First-principles data

| Compound | Symmetry | System | Method | Remark | Result | measured |
|---|---|---|---|---|---|---|
| WMo2VS8 | Imm2 | neutral vacant sulfur site (site 2 of 4), 24-atom simulation cell, with respect to the elemental phases | SevenNet-0 (machine-learned potential) | doubtful: it includes the strain energy of another functional's geometry | formation energy E_f 2.17 eV | - |
| AlTaO4 (aluminum tantalate) | C2/m | - | HSE06@PBE | - | calculated E_g^dir 6.340 eV | - |
| GaPO4 (gallium phosphate) | I-4 | (100) facet, 4.9 Å thick layer | r²SCAN | - | calculated E_gap 3.60 eV | bulk GaPO4 (P3121): band gap = 7.1 eV |
| Li3Bi (lithium bismuthide) | P6_3/mmc | neutral vacant lithium site (11-fold site), Li-rich limit, 24-atom supercell | PET-OMat-S (machine-learned potential) | - | formation energy E_f 1.30 eV | - |
| SnTiSiO6 | P1 | - | MACE-MPA-0 (machine-learned potential) | - | bulk modulus 23 GPa | - |
| (11-20) HfWC surface | P3m1 | 7.7 Å thick layer | LDA | doubtful: it includes the strain energy of another functional's geometry | γ_surf 3.35 J m-2 | - |
| PbSnS2 | Amm2 | - | rVV10 | - | cell volume per atom 26.1 Å3/atom | - |
| Cd3SeTe2 | P3m1 | phosphorus substitutional on selenium (site 2 of 2), 1 of 6 replaced | r²SCAN | - | unit cell dimension a 4.503 Å; cell parameter along the c axis 22.41 Å; mean dopant–neighbour distance over the 4 closest atoms 2.526 Å; per-atom volume change ΔV/V_0 -0.899 % | - |
| (110) half-Heusler TaFeSb surface | - | 14.7 Å thick layer | PBEsol | doubtful | workfunction 4.27 eV | - |
| AgInS2 (silver indium sulfide) | Pna2_1 | (010) facet, 16.3 Å thick layer | r²SCAN | - | electron affinity 4.70 eV | - |
| (11-20) Li2NbBiO6 surface | R-3 | 5.3 Å thick layer | PBE | - | nearest-neighbor distance averaged over all atoms 1.952 Å; separation of the film's two opposite outermost atomic planes 4.747 Å; shortest interatomic distance 1.767 Å | - |
| ordered Sc0.5Al0.5N | Cmmm | biaxial ε_∥ = +1.6% in (110) ∥ {100}_cubic | PBEsol | - | unit cell dimension a 4.254 Å; length of lattice vector b 4.363 Å; cell parameter along the c axis 4.384 Å | - |
| WMoTe4 | P-6m2 | neutral W-on-Mo antisite, 24-atom cell, from the pure elements | PBE | doubtful: it includes the strain energy of another functional's geometry | formation energy E_f 0.60 eV | - |
| (110) rock-salt indium monotelluride surface | - | 8.7 Å thick layer | PBEsol | - | calculated E_gap 0.00 eV | bulk InTe (tetragonal TlSe-type, I4/mcm): band gap = 0.4 eV (77 K, scanning tunnelling spectroscopy) |
| AlInGa4As6 | Cm | - | PBEsol | - | calculated E_gap 0.46 eV | - |
| lucabindiite (KAs4O6Cl) | - | germanium substitutional on arsenic, 1 of 12 replaced | PBE | - | net spin magnetic moment per cell 1 μB; maximum local spin moment 0.200 μB | - |
| NiGe (nickel germanide) | - | (010) film, with a thickness of about 10 Å | WC | - | density of states within about 0.2 eV of the Fermi energy 0.410 states/eV per atom | - |
| Cd3In2GeO8 | Cm | - | LDA | - | unit cell dimension a 17.99 Å; length of lattice vector b 3.356 Å; cell parameter along the c axis 6.141 Å; ρ_calc 6.923 g/cm³; nearest-neighbor distance averaged over all atoms 2.021 Å; lattice angle β of the conventional cell 96.83 deg | - |
| ZrSiTe (zirconium silicon telluride) | P4/nmm | (100) facet, 3.7 Å thick layer | rSCAN | doubtful: it includes the strain energy of another functional's geometry | γ_surf 0.95 J m-2 | - |
| (001) In2WO6 surface | P4_2/mnm | 19.3 Å thick layer | HSE06 | - | electron affinity 2.91 eV | - |
| (110) LaLuN2 surface | P4/mmm | 7.5 Å thick layer | MACE-MPA-0 (machine-learned potential) | - | γ_surf 0.54 J m-2 | - |
| TlInP2 | R3m | - | SevenNet-l3i5 (machine-learned potential) | - | cell volume per atom 27.2 Å3/atom | - |
| Zn4S2SeTe | Pm | neutral sulfur antisite on the selenium site, 32-atom simulation cell, with respect to the elemental phases | PBE | - | formation energy E_f -0.08 eV | - |
| monoclinic ZrO2 | P21/c | - | rigid-ion Morse (force field) | - | cell volume per atom 11.8 Å3/atom | volume = 11.70 Å³/atom (diffraction) |